Simulation summary

GePbCSn [R3m] by PW91+SOC → N(E) within ~0.2 eV of E$_{F}$ 0.193 states/eV per atom
ordered Sn$_{0.25}$Si$_{0.75}$C [P$\bar{4}$3m, #215], neutral Sn$_{\mathrm{Si}}$ defect, 64-atom supercell, referenced to the pure elements by SevenNet-l3i5 (machine-learned potential) → energy of formation 2.45 eV
MgAgAs-type YAuPb(110), 11.9 Å slab by PBE → N(E) within ~0.2 eV of E$_{F}$ 0.446 states/eV per atom
ordered AgInTe$_{0.5}$Se$_{1.5}$ [Fmm2, #42] by MACE-MPA-0 (machine-learned potential) → speed of sound (shear waves, polycrystal) 1.439 km s⁻¹, Debye temperature from elastic wave velocities 154.5 K
L21 MnAu$_{2}$Al, neutral Au$_{\mathrm{Al}}$ defect, 32 atoms per supercell by PBE → N(E) within ~0.4 eV of E$_{F}$ 0.417 states/eV per atom, spin polarization ratio near the Fermi energy -27.50 %, total magnetization of the cell 31.32 Bohr magnetons, highest spin magnetic moment among all atomic sites 3.809 Bohr magnetons
Co$_{5}$Pd [R32, #155], Ni$_{\mathrm{Co}}$ defect (next to 9 Co and 3 Pd), substitution level 1/20 by PBEsol → lattice constant a 4.364 Å, unit cell dimension c 12.17 Å, average distance from the impurity site to the 12 nearest atoms 2.510 Å, change in cell volume per atom 0.034 %
GaAl$_{2}$PAs$_{2}$(11$\bar{2}$0) [P3m1, #156], 4.0 Å slab by PBE0@PBE → calculated band gap 3.29 eV
SnSSe [P3m1, #156] by PBE+D3(BJ) → calculated band gap 0.74 eV; vs experiment: SnSSe (alloy, P-3m1): band gap 1.59 eV (nanostructure, diffuse reflectance)
ordered GaAs$_{0.8}$Sb$_{0.2}$(010) [Cm, #8], 4.1 Å slab by PBEsol → mean nearest-neighbour (NN) spacing 2.420 Å, slab thickness between the outermost nuclei 3.101 Å, shortest interatomic contact 2.394 Å
MnCl3 [P3212], sheet, 1 layer by rVV10 (remark: not the ground state) → mean nearest-neighbour (NN) spacing 2.280 Å, height difference Δz between the highest and lowest atoms 2.759 Å, lattice constant a 6.432 Å, b 10.12 Å
AuCuIn$_{2}$O$_{4}$(010) [C2/m, #12], 6.6 Å slab by PBEsol → mean nearest-neighbour (NN) spacing 1.972 Å, slab thickness between the outermost nuclei 5.149 Å, shortest interatomic contact 1.852 Å
WSiC$_{2}$ [P$\bar{4}$m2, #115] by r²SCAN → N(E) within ~0.4 eV of E$_{F}$ 0.605 states/eV per atom
CaPd2As2 [I4/mmm], (100) surface, 8.6 Å film by PET-OMat-S (machine-learned potential) → E$_{surf}$ 0.66 J/m2
ordered W$_{0.25}$Mo$_{0.75}$SSe [Cm, #8], neutral Vac$_{\mathrm{Se}}$ defect (site 4 of 4), 24-atom supercell, referenced to the pure elements by AM05 (remark: doubtful: it includes the strain energy of another functional's geometry) → energy of formation 2.90 eV
ordered W$_{0.25}$Mo$_{0.75}$Se$_{0.25}$S$_{1.25}$Te$_{0.5}$ [Pm, #6] by optB88-vdW → calculated band gap 0.26 eV
Cs$_{2}$Li$_{2}$SiO$_{4}$ [P$\bar{1}$, #2] by MACE-MPA-0 (machine-learned potential) → mean atomic volume 16.8 Å³ per atom